Formula & Space group & System & Method & Remark & Result & expt. \\
\hline
NiIr7 & Fm-3m & - & BEEF-vdW & - & net magnetization 0.29 μ_B/atom & - \\
ordered Sc₂P₀.₅As₀.₅Bi & P2/m & external pressure of 1 GPa & DFT (r2SCAN) & - & volume 22.8 Å³/atom & - \\
Ca₃Sc₂O₆ & I4/mmm & external pressure of 6 GPa & GW (G0W0 from r2SCAN) & - & calculated VBM–CBM gap 4.83 eV & - \\
Zn2AlBiO6 & R3 & - & DFT (r2SCAN) & - & lowest zone-center optical phonon frequency (negative if imaginary) 107.3 cm^-1 & - \\
magnesium tantalate (MgTa₂O₆) & P4₂/mnm & +1.6% [110] uniaxial strain & DD-RSH-CAM & - & calculated minimum direct band gap 5.499 eV & unstrained MgTa2O6 (P42/mnm): band gap 4.28 eV (absorption edge in optical transmission) \\
AgAl & P213 & - & hybrid DFT (HSE06) & without LO-TO splitting & highest-frequency Γ mode without LO–TO splitting 273 cm^-1 & - \\
KAgAlF6 & C2 & - & DFT (r2SCAN) & - & volume 15.8 Å³/atom & - \\
Na3BiSe4 & I-42m & - & TASK & - & calculated minimum direct band gap 1.541 eV & - \\
SiGe & P-3m1 & +1.5% biaxial strain in the (0001) plane, other dimensions held & WC & - & total energy per atom referenced to zero strain 5.870 meV per atom; average in-plane stress (tensile positive) 2.894 GPa & - \\
ordered Cs₀.₅Rb₁.₅PdTe₂ & C2 & - & SCAN & doubtful: it includes the strain energy of another functional's geometry & ΔE_mix vs. Immm Cs₂PdTe₂ and Immm Rb₂PdTe₂ 3.642 meV per atom & - \\
YVS4 & P-1 & at 3 GPa & PET-OMat-S+D3(BJ) (machine-learned potential) & - & lowest zone-center optical phonon frequency (negative if imaginary) 84.79 cm^-1 & - \\
CuAl2-type iron digermanide & - & - & hybrid DFT (HSE06) & doubtful & lowest zone-center optical phonon frequency (negative if imaginary) 125.0 cm^-1 & - \\
ZrPd₈ & I4/mmm & - & EAM (force field) & - & volume 15.7 Å³/atom & - \\
B20 PtAl & P213 & - & SCAN & - & electronic density of states near the Fermi level (within about 0.2 eV) 0.185 states/eV per atom & - \\
VPt₂Ni₂ & C2/m & - & SevenNet-0 (machine-learned potential) & doubtful: it relaxed to a cell whose proportions differ from the given one's by over 8% & lowest zone-center optical phonon frequency (negative if imaginary) 102.5 cm^-1 & - \\
Mo₂Ru & P-3m1 & - & rev-vdW-DF2 & - & electronic density of states near the Fermi level (within about 0.2 eV) 1.242 states/eV per atom & - \\
ordered In₀.₄Ga₀.₂Al₀.₄As & I-4m2 & in the unit cell of In₂GaAl₂P₅ & hybrid DFT (HSE06) & - & calculated minimum direct band gap 1.848 eV & - \\
VWSe₂Te₂ & P3m1 & - & MS-PBEl & doubtful: it includes the strain energy of another functional's geometry & E_f -0.39 eV per atom & - \\
copper indium telluride (CuInTe₂) & I-42d & - & DFT (r2SCAN) & - & lowest zone-center optical phonon frequency (negative if imaginary) 51.27 cm^-1; κ_l,avg (300 K) 7.796 W m-1 K-1; lattice contribution to the thermal conductivity normal to the c axis at 300 K 7.788 W m-1 K-1; κ_L along the c axis at 300 K 7.813 W m-1 K-1; mean κ_lat of the monoisotopic crystal at T = 300 K 7.893 W m-1 K-1 & thermal conductivity 5.64 W/(m K) (polycrystal, 295 K, less the electrons' part, laser flash), thermal conductivity 4.9 W/(m K) (chalcopyrite, 300 K) \\
ordered Hf₀.₂₅Zr₀.₇₅C & Cmmm & - & WC & - & calculated VBM–CBM gap 0.00 eV & - \\
silicon carbide (SiC) & C2/m & -3.6% [100] uniaxial strain & GFN1-xTB (tight binding) & without LO-TO splitting & highest-frequency Γ mode without LO–TO splitting 913 cm^-1 & unstrained SiC (3-layer polytype, F-43m): highest zone-centre phonon 795 cm⁻¹ (Raman) \\
PbSi₃CGe₃ & R3m & - & MACE-MPA-0 (machine-learned potential) & - & lowest zone-center optical phonon frequency (negative if imaginary) 41.89 cm^-1 & - \\
La₂Mn₂O₃Te₂ & I4/mmm & (100)-plane biaxial strain: -2.4% & DFT (r2SCAN) & - & total energy per atom referenced to zero strain 9.659 meV per atom; average in-plane stress (tensile positive) -3.301 GPa & - \\
Ti₄WCo₃ & P4/mmm & - & HSEsol & - & electronic density of states near the Fermi level (within about 0.2 eV) 0.575 states/eV per atom & - \\